Calculations on trigonal Cd<sub>2</sub>CaAs<sub>2</sub> in P-3m1 with GGA-PBE yield a mean atomic volume of 24.8 A^3/atom. Measurements on Cd2CaAs2 (P-3m1) find a volume of 23.99 Å³/atom (diffraction).
With GGA-PBE, we obtain for hexagonal IrLi in P-6m2 (remark: doubtful) a density ρ of 12.23 g/cm^3 and an average nearest-neighbor distance of 2.666 Å.